Lattice constant c: calculated and measured

Ca3Pd2 (R-3). Calculations give 16.89 Å with r²SCAN. Experiment gives 16.9 Å (hR45).

Sr2CrWO6 double perovskite (I4/m). Calculations give 7.772 Å with GGA-PBEsol. Measurements give 7.814 Å (10 K, neutron powder diffraction).

Zr3Cu4Si2 (P-62m). Calculations give 3.957 Å with GGA-PBEsol, 3.989 Å with r²SCAN and 3.994 Å with GGA-PBE. Experiment gives 3.98 Å (diffraction).

CaGaSiH (P3m1). Calculations give 4.623 Å with GGA-PBEsol and 4.78 Å with GGA-PBE. In the lab it is 4.763 Å (diffraction).